DFT results

[MACE-MPA-0 (machine-learned potential)] ScAlN₂ (P6̄m2, hexagonal): min. optical phonon freq. at Γ (imag. as negative) = -100.2 cm⁻¹
[optB86b-vdW] iron(III) oxide (Fe₂O₃) (R3̄c, rhombohedral): magnetic moment = 0.4 μB/atom; vs experimental value: Fe2O3 (γ): saturation moment per atom = 0.46 μB
[GGA-PBE] TaWN₂ (P3m1, trigonal), uniaxially strained by +1% along [0001]: cell volume per atom = 13 Å^3/atom
[PET-MAD-S 1.6 (machine-learned potential)] Ag₅CuSb₂ (Pmm2, orthorhombic): polycrystalline shear modulus in the Voigt-Reuss-Hill approximation = 16.43 GPa, aggregate Young's modulus Y (VRH) = 46.38 GPa
[GGA-PBEsol] Sr₃Ru₂SnO₉ (Cmmm, orthorhombic), under biaxial strain of -1.5% in the (001) plane: magnetic moment = 0.0 μB/atom
[GGA-PBE] YAl₄N₅ (I4/m, tetragonal): min. optical phonon freq. at Γ (imag. as negative) = -192.7 cm⁻¹
[PBE+U] Gd₁₀Os₃Ru₃Zn₄ (R3, rhombohedral): maximum site-projected spin moment = 6.960 μB
[SevenNet-0 (machine-learned potential)] Na₂AgCuO₄ (Amm2, orthorhombic): bulk modulus B_0 = 40 GPa
[DFT-LDA] CoAl₅ (R3̄c, rhombohedral): density of states within about 0.4 eV of the Fermi energy = 0.543 states/eV per atom, polycrystalline shear modulus in the Voigt-Reuss-Hill approximation = 24.74 GPa, aggregate Young's modulus Y (VRH) = 69.62 GPa, second-order elastic constant C11 = 202.1 GPa, second-order elastic constant C12 = 91.82 GPa, second-order elastic constant C13 = 92.70 GPa
[RPBE+D3] InB3As4 (P-43m): bulk modulus B_0 = 92 GPa
[PET-OMat-S (machine-learned potential)] YbMg₂Sb₂ (P3̄m1, trigonal), under biaxial strain of +1.5% in the (0001) plane (remark: doubtful: it relaxed to a cell whose proportions differ from the given one's by over 8%): cell volume per atom = 27 Å^3/atom; vs experimental value: unstrained YbMg2Sb2 (P-3m1): volume = 28.24 Å³/atom (diffraction)
[PBEsol0] NaBr (Fm-3m), on the lattice of NaCl: calculated minimum direct band gap = 6.647 eV; vs experimental value: unstrained NaBr (rock salt, Fm-3m): band gap = 7.1 eV (mostly low-temperature values)
[r2SCAN+rVV10] Ge₂Si₅C₅ (P3m1, trigonal), P = 0.5 GPa: cell volume per atom = 12 Å^3/atom
[GGA-PBEsol] cadmium titanium oxide (CdTiO₃) (R3̄c, rhombohedral): enthalpy of formation = -2.3 eV atom⁻¹; vs experimental value: CdTiO3 (phase not stated): formation enthalpy = -1231.8 kJ/mol, or -2.5535 eV/atom (298 K)
[HSE06 hybrid DFT] B₂NP (P3m1, trigonal): calculated band gap = 1.2 eV
[PBE+U] ZnCuRh₄O₈ (F4̄3m, cubic), under biaxial strain of -1.2% in the (111) plane: density of states within about 0.4 eV of the Fermi energy = 0.382 states/eV per atom, strain energy = 2.551 meV atom⁻¹, mean in-plane stress σ_∥ (positive = tensile) = -2.826 GPa